Computed values

Task: estimate the DFT-LDA result for MnRh2Al [Fm-3m].
Answer: net magnetization 1.0 μB per atom

Q: What does PET-OMat-S (machine-learned potential) give for tetragonal ordered In$_{0.6}$Ga$_{0.4}$Te [I4/mmm]?
A: The Voigt–Reuss–Hill shear modulus is 17.84 GPa, the polycrystalline Young's modulus (Hill) is 46.46 GPa, the elastic modulus C$_{11}$ is 61.68 GPa, the elastic modulus C$_{12}$ is 26.09 GPa, the elastic modulus C$_{13}$ is 28.21 GPa and the elastic modulus C$_{33}$ is 64.08 GPa.

Q: What does r²SCAN give for the (0001) facet of rhombohedral Mg$_{8}$Ag$_{6}$Sn [R$\bar{3}$] (11.2 Å film)?
A: The work function φ is 3.3 eV.

Task: estimate the r²SCAN result for monoclinic Cu$_{2}$ZnSnS$_{4}$ [C2].
Answer: volume 20 Å3/atom
In the lab, Cu2ZnSnS4 (I-4) shows a volume of 20.02 Å³/atom (293 K, diffraction).